Bi2GeO5 (Cmc21) was studied in r²SCAN, where its volume equals 14.7 Å³ per atom. When it is measured, the volume is 14.46 Å³/atom (diffraction). Within r²SCAN, body-centered tetragonal niobium dioxide (I41/a) is found to have a bulk modulus of 237 GPa. Experimentally, it has a bulk modulus of 235 GPa. Within r²SCAN, Ti4MoCo3 (P4/mmm) is found to have a formation energy of -0.30 eV per atom. the Rb8KNa15Sb8Se32(100) surface (I-4) was studied in r²SCAN, where its surface energy equals 0.32 J/m². Within r²SCAN, the La3Ni4Ga4(310) surface (I-43m) is found to have a surface energy of 1.31 J/m². Within r²SCAN, MnAl31O48 (P1) is found to have a bulk modulus of 255 GPa. BaCdGeTe4 (Ama2) was studied in HSE06, where its calculated band gap equals 1.22 eV. Within r²SCAN, Cu2MgIn2S5 (Cm) is found to have a shear modulus of 25 GPa and a Young's modulus of 67 GPa. Within r²SCAN, SrAgP (P63/mmc) is found to have a volume of 23.3 Å³ per atom. As measured, it has a volume of 23.09 Å³/atom (diffraction). Within r²SCAN, KBiO2 (C2/c) is found to have a hole self-trapping energy of 0.167 eV and a depth of the self-trapped hole's level of 0.69 eV. Within r2SCAN+rVV10, CsTi2OTe2 (P4/mmm) is found to have a density of 5.50 g/cm³, an energy above competing phases of -38 meV/atom, a cohesive energy of 4.80 eV/atom and a states at Fermi level of 0.30 per eV per atom. The (001) surface of HfTaB2 (Pmmn) was studied in r²SCAN, where its work function equals 3.97 eV. Zn on In's site in InGa4Sb5 (R3m) was studied in a hydrogen-like model (on r2SCAN+rVV10's band mass) (remark: a hydrogen-like estimate), where its defect's acceptor level, above the valence-band top equals 0.02 eV and its defect's deepest level, from the nearer band edge equals 0.02 eV. La2CoPtO6 (P21/c) was studied in r2SCAN+U, where its shear modulus equals 53 GPa and its Young's modulus equals 144 GPa. Within HSE06+D3, chalcopyrite BeSiAs2 (I-42d) is found to have a magnetic moment of 0.00 μB per atom. SrCaYBiO6 (P-1) was studied in the study of doping limits (r2SCAN, against HSE06's band edges), where its n-type doping limit below the conduction-band bottom equals 1.34 eV and its p-type doping limit above the valence-band top equals 2.03 eV. Within r2SCAN+rVV10, NdCrB4 (Pbam) is found to have a volume of 10.5 Å³ per atom. Within r2SCANh, Sr24Ge7O36(CO4) (I-4m2) is found to have a volume of 14.5 Å³ per atom. Within r²SCAN, bismuth zinc oxyborate (Pba2) is found to have a magnetic moment of 0.00 μB per atom. In8Ir(PF6)7F6 (P-1) was studied in r²SCAN (remark: the magnetic order is undecided), where its magnetic moment equals 0.03 μB per atom. Within r²SCAN, the KAg15Ga16Se24S8(1-10) surface (P1) is found to have a surface energy of 0.39 J/m². Sr2MgUO6 (P21/c) (ion: H, by: interstitial, directions: 3) was studied in a search for hops corrected in HSE06 (with a learned potential, which alone relaxed some or all structures), where its migration barrier for interstitial H in all three directions, by HSE06 equals 0.383 eV. Ag2InBS4 (I-4) was studied in r²SCAN (remark: no self-trapped carrier was found), where its hole self-trapping energy equals 0.00 eV. the calcium-ferrite-type NaFeSnO4(001) surface was studied in r2SCAN+U, where its surface energy equals 0.68 J/m².